Simulation summary

HSE06@PBE gives rhombohedral YInGa2O6 (R3) (+3% biaxial strain in the (10-10) plane) a calculated band gap of 3.35 eV.

DFT (PBE) predicts that monoclinic AuCo3Sn4 (C2/m) has a density of states within about 0.2 eV of the Fermi level of 0.740 states/eV per atom.

SevenNet-0 (machine-learned potential) predicts that tetragonal LaInBi (I41md) (remark: doubtful: it relaxed to a cell whose proportions differ from the given one's by over 8%) has a volume of 34.0 Å³/atom.

WC predicts that B2 iron monoaluminide has a density of states within about 0.2 eV of the Fermi level of 1.076 states/eV per atom, a mean Fermi velocity of 3.202 10⁵ m/s, a spin polarisation near the Fermi level of -73.05 % and a largest spin moment on one atom of 0.740 μB. As measured, it has an ordered moment of 0 μB (for Fe).

PBE+D3(BJ) predicts that rhombohedral SnSSe (R3m) has a volume of 22.6 Å³/atom.

DFT (PBE) predicts that rutile niobium dioxide (P42/mnm) has a bulk modulus of 235 GPa. In experiments on NbO2 (I41/a), the bulk modulus is 235 GPa.

PET-OMat-S (machine-learned potential) predicts that MgCdZn2O4 (Pm) (+1% biaxial strain in the (100) plane) has a volume of 13.4 Å³/atom.

DFT (PBEsol) gives rhombohedral ordered Zr0.25Ti0.75N (R-3m) (+1.6% biaxial strain in the (0001) plane) a volume of 10.1 Å³/atom.

DFT (PBEsol) predicts that 413 MAX phase Ti4AlN3 (-0.8% biaxial strain in the (0001) plane) has a lattice constant a of 2.942 Å, a lattice constant c of 23.37 Å, a density of 4.939 g/cm³, a mean distance to the nearest neighbour of 2.159 Å, a shortest distance from Ti to its first shell of neighbours of 2.044 Å and a longest distance from Ti to its first shell of neighbours of 2.113 Å. When unstrained Ti4AlN3 (P63/mmc) is measured, a = 2.99, c = 23.37 Å. When unstrained Ti4AlN3 (hexagonal, P63/mmc) is measured, the density is 4.77 g/cm³ (calculated from lattice parameters).

CHGNet 0.3.0 (machine-learned potential) predicts that tetragonal cadmium diarsenide (CdAs2) (I4122) (+2% biaxial strain in the (001) plane) has a lowest optical phonon at the zone centre (negative if imaginary) of 37.42 cm⁻¹.

MACE-MPA-0 (machine-learned potential) gives trigonal TiSi2TaC4 (P3m1) (-1.5% uniaxial strain along [0001]) a volume of 12.0 Å³/atom.

DFT-LDA gives cubic NaCu2 (Fd-3m) (on the lattice of NaAg2) (remark: without LO-TO splitting) a top optical phonon of 164 cm-1.